* Li2O (P42/mnm), +1.5% uniaxial strain along [100]: HSE06 calculated energy band gap 5.20 eV; vs lab value: unstrained Li2O (Fm-3m): band gap = 8.0 eV (single crystal)
* Mg3HgS4 (Cmmm, no. 65): evGW@r2SCAN calculated energy band gap 1.56 eV
* Ge3Si2C (I-4m2): PBEsol calculated energy band gap 0.00 eV
* CuNi5B6 (Cm, no. 8): HSE06 calculated energy band gap 0.00 eV
* InAl2As3 (I-4m2, no. 119): r²SCAN calculated energy band gap 1.58 eV
* Ti3Pt4 (I4/mmm, no. 139), +1.6% axial strain in the [100] direction: HSE06 calculated energy band gap 0.00 eV
* GaAl3N4 (R3m, no. 160), in the InAl3N4 lattice: LDA calculated energy band gap 2.55 eV; vs lab value: Al0.75Ga0.25N (alloy, wurtzite, P63mc): band gap = 5.25 eV (film, 300 K, deep-UV photoluminescence)
* Cu2In2Sb (P-3m1, no. 164): WC calculated energy band gap 0.00 eV
* AlLa2 (P4/mmm), on the lattice of MgLa2: HSE06 calculated energy band gap 0.00 eV
* MnPtCu2 (I4/mmm, no. 139), +3% axial strain in the [110] direction: HSE06 calculated energy band gap 0.00 eV
* GeSiC2 (R3m, no. 160), at a pressure of 10 GPa: r2SCAN50 calculated energy band gap 3.30 eV
* InAl5AsSb5 (P3m1, no. 156), -1.5% biaxial strain parallel to (11-20): PBEsol+D3 calculated energy band gap 0.44 eV
* In2Al3GaAs4P2 (Cm, no. 8): PBEsol calculated energy band gap 0.56 eV
* MgHgSe2 (I-42d, no. 122): LDA calculated energy band gap 0.55 eV
* 1T-PtS2 (P-3m1): QSGW calculated energy band gap 1.15 eV; vs lab value: band gap = 0.7 eV (powder, quoted from Hulliger)
* NbPt2 (Immm, no. 71), +2% axial strain in the [010] direction: HISS calculated energy band gap 0.00 eV
* GeSi4C5 (I-4m2, no. 119): PBEsol calculated energy band gap 1.27 eV
* ZrGeO4 (I41md), on the lattice of ZrPbO4: M06-SX calculated energy band gap 3.06 eV
* AgHg2GaTe4 (I-42m, no. 121), +1.2% biaxial strain parallel to (001): HSEsol calculated energy band gap 0.54 eV
* AuZn4 (Immm, no. 71), in the AuAg4 lattice: HSE06 calculated energy band gap 0.00 eV
* TaNbSi2C4 (P3m1), -3% biaxial strain in the (10-10) plane: HSE06 calculated energy band gap 0.00 eV
* Tl2Ga2Se3Te (R3m, no. 160), +2.4% biaxial strain parallel to (0001): LDA calculated energy band gap 0.19 eV
* In3BN4 (P-43m, no. 215): LDA calculated energy band gap 0.00 eV
* L12 TiCo3 (Pm-3m, no. 221), -1.5% biaxial strain parallel to (001): WC calculated energy band gap 0.00 eV
* PdNi2Sn4 (R-3m, no. 166), at a pressure of 12 GPa: HSE06 calculated energy band gap 0.00 eV
* LuCuO2 (P63/mmc, no. 194), in the YCuO2 lattice: TPSSh calculated energy band gap 3.25 eV
* ZnV2O4 (Fd-3m): r²SCAN (remark: not the ground state) calculated energy band gap 0.00 eV
* Li2Mg2TlGaO6 (C2), +1.5% biaxial strain in the (001) plane: r²SCAN calculated energy band gap 2.14 eV
* CaAlNO (Pmc21, no. 26): DD-RSH-CAM calculated energy band gap 4.04 eV
* BaAuO2 (C2/m, no. 12): PBEsol calculated energy band gap 1.15 eV
* CdZnSeTe (P3m1), -4.5% biaxial strain in the (0001) plane: r²SCAN calculated energy band gap 0.40 eV
* NaGdSe2 (R-3m, no. 166), -2.4% (0001) biaxial strain, out-of-plane dimension fixed: PBEsol calculated energy band gap 1.23 eV